First-principles data

1. YSi₃ (space group #221): PBEsol+SOC theoretical band gap 0.00 eV
2. Sr₂Sc₂O₅ (space group #123), uniaxially strained by -3% along [100], zero transverse strain: DD-RSH-CAM theoretical band gap 4.88 eV
3. WAlO₄ (space group #12), +2.4% (001) biaxial strain: r2SCAN0 theoretical band gap 3.24 eV
4. trigonal BaSi₂, under uniaxial strain of -3% in the [1-100] direction: HSE06 hybrid DFT theoretical band gap 0.00 eV [measured: unstrained BaSi2 (Pnma): band gap 1.24 eV (diffuse reflectance)]
5. Mo₃Co₃Cu (space group #160), at 4 GPa: PBEsol+DMFT theoretical band gap 0.00 eV
6. HfTi₂Cr₂N₅ (space group #160): r2SCAN meta-GGA theoretical band gap 0.00 eV
7. La₃Pt₂N₃P₂ (space group #139), in the unit cell of La₃Ni₂N₃P₂: HISS theoretical band gap 0.00 eV
8. Al4P3Sb (space group P-4m2), on the lattice of Al4As3Sb: BEEF-vdW theoretical band gap 0.98 eV
9. Ba₂InGaO₅ (space group #8), -0.5% (001) biaxial strain: DFT (PBEsol) theoretical band gap 1.96 eV
10. Ba₅Mg₆ (space group #187): TPSS theoretical band gap 0.00 eV
11. Ti₂CoAu (space group #123): HSE06 hybrid DFT theoretical band gap 0.00 eV
12. CaScAu (space group P-62m): DFT (PBEsol) theoretical band gap 0.00 eV
13. Pb₃Si₃N₈ (space group #174): HSE06 hybrid DFT theoretical band gap 1.30 eV
14. Cs₂SrZn₂S₄ (space group #12): HSE06 hybrid DFT theoretical band gap 3.55 eV
15. rock-salt SrO (space group Fm-3m): vdW-DF2 theoretical band gap 3.38 eV [measured: band gap 5.8 eV]
16. Tl₂PbGe₂Te₄ (space group #12), in the unit cell of Cs₂PbGe₂Te₄: DFT (PBEsol) theoretical band gap 0.40 eV
17. GeAs₂Te₄ (space group #166), +0.5% (0001) biaxial strain: rev-vdW-DF2 (remark: doubtful: the gap is so narrow that the bands may be crossed or inverted) theoretical band gap 0.11 eV
18. Zr₆RuO (space group #2): HSE06 hybrid DFT theoretical band gap 0.00 eV
19. Mg₂Zn₅O₇ (space group #44): SOGGA theoretical band gap 1.14 eV
20. RbMnSe2 (space group I-4m2): SCAN+rVV10 theoretical band gap 0.00 eV
21. CsNaZnS₂ (space group #15), under uniaxial strain of +3% in the [100] direction: HSE06 hybrid DFT theoretical band gap 3.53 eV
22. CrB-type WB, under uniaxial strain of +1.6% in the [010] direction: HSE06 hybrid DFT theoretical band gap 0.00 eV [measured: unstrained WB (β, orthorhombic Bf CrB-type, Cmcm): band gap 0 eV (metallic, no gap)]
23. LuLiSSe (space group #12): HSE06 hybrid DFT theoretical band gap 2.78 eV
24. TiPdGe (space group #189), under uniaxial strain of +0.8% in the [0001] direction: HSE12s theoretical band gap 0.00 eV
25. Ga₂O₃ (space group #63), in the unit cell of Al₂O₃: GW (G₀W₀@r2SCAN) theoretical band gap 5.13 eV [measured: Ga2O3 (phase not stated): band gap 4.8 eV (native surface oxide on Ga)]
26. Ni₂S (space group #63): PBEsol+DMFT theoretical band gap 0.00 eV
27. P₂S₃O₂ (space group #15): r2SCAN+D3(BJ) theoretical band gap 0.00 eV
28. La5P4Sb (space group C2/m), -0.5% biaxial strain in the (001) plane: DFT (PBEsol) theoretical band gap 0.00 eV
29. LiH₄PCO₃ (space group #14), under uniaxial strain of -2.4% in the [010] direction: r2SCANh theoretical band gap 7.43 eV
30. C10H10FeN4O10 (space group P-1): HSE06 hybrid DFT theoretical band gap 2.44 eV
31. Mg4LaAl3 (space group P4/mmm), on the lattice of Mg4LaGa3: HSE06 hybrid DFT theoretical band gap 0.00 eV
32. C₆FI₂N₃O₆ (space group #5), at 0.5 GPa: rVV10 theoretical band gap 1.57 eV